Q: What does SevenNet-l3i5 (machine-learned potential) give for Li2BaGeO4 (I-42m)?
A: The bulk modulus is 74 GPa.

Q: What does PET-OMat-S (machine-learned potential) give for PdNiGa (P4/nmm)?
A: The volume is 13.8 Å³ per atom.

Task: estimate the MS0 result for Cu₂InScO₄ (P2/m).
Answer: formation energy -1.88 eV per atom

Q: What does WC give for CuAu-ordered copper indium sulfide?
A: The bulk modulus is 74 GPa.
Measurements on CuInS2 (chalcopyrite, I-42d) find a bulk modulus of 71.1 GPa.

Q: What does LDA give for MgSc₂HfO₆ (R3)?
A: The formation energy is -3.76 eV per atom.

Q: What does r2SCAN+SOC give for Ba₃Lu₄O₉ (R3) (uniaxially strained by +1.5% along [11̄00], zero transverse strain)?
A: The calculated smallest direct gap is 3.756 eV.
Experiment gives unstrained Ba3Lu4O9 (R3) a band gap of 5.64 eV (powder, diffuse reflectance).

Q: What does r2SCAN give for Ca₃AlN₃ (P4/mmm)?
A: The formation energy is -0.94 eV per atom.

Q: What does TM give for Sr₂FeO₂F₂ (I4/mmm) (-3.6% uniaxial deformation along [110])?
A: The net magnetic moment is 0.48 μB per atom.

Task: estimate the r2SCAN+D3(BJ) result for Li₂CdSnS₄ (I4̄2m) ((001)-plane biaxial strain: +1.5%).
Answer: mean electronic relative permittivity 4.730, long-wavelength refractive index (mean over directions) 2.175 and birefringence (extraordinary less ordinary index) -0.101

Task: estimate the HISS result for MgHg₃ZnTe₅ (R3m) (at a pressure of 1.5 GPa).
Answer: calculated band gap 1.01 eV

Task: estimate the DD-r2SCANH result for ScBiO₂I₂ (P4mm) (in the YBiO₂I₂ lattice).
Answer: calculated smallest direct gap 3.372 eV

Q: What does SevenNet-0 (machine-learned potential) give for WPd4 (I4/m)?
A: The formation energy is -0.10 eV per atom.